DFT results

ZnBa2I4F2 (P-4m2, #115) was studied in r²SCAN, where its shear modulus equals 9 GPa and its Young's modulus equals 23 GPa.
tetradymite-type Sb2Te2Se (R-3m, #166) was studied in GGA-PBE, where its density equals 5.82 g/cm³, its energy above competing phases equals -11 meV/atom and its cohesive energy equals 2.76 eV/atom.
the cesium cobalt oxide CsCoO2 (Cc, #9) was studied in r²SCAN, where its largest atomic moment equals 2.56 μB, its magnetisation equals 0.00 T and its lead of parallel spins over the best other order equals -220 meV per magnetic atom. When CsCoO2 (Cmce) is measured, the ordered moment is 2.628 μB (for Co, 300 K, neutron powder diffraction).
Within r²SCAN+U, the cobalt iron oxide CoFeO3 (R3c, #161) is found to have a net moment of 0.00 μB per atom.
the barium rhodium germanide BaRh4Ge4 (I422, #97) (non-spin-polarized) was studied in r²SCAN, where its density equals 8.15 g/cm³, its cohesive energy equals 4.90 eV/atom and its states at Fermi level equals 0.439 per eV per atom.
the rubidium copper oxide Rb4CuO4 (Cm, #8) was studied in r²SCAN, where its energy of formation equals -1.11 eV per atom.
Na2S2O7 (P1, #1) was studied in HSE, where its theoretical least direct gap equals 7.08 eV, its density equals 2.26 g/cm³ and its energy above competing phases equals 10 meV/atom. Experimentally, Na2S2O7 (P-1) has a density of 2.658 g/cm³.
Within HSE, GeCl2F2 (P-43m, #215) is found to have a theoretical band gap of 5.49 eV.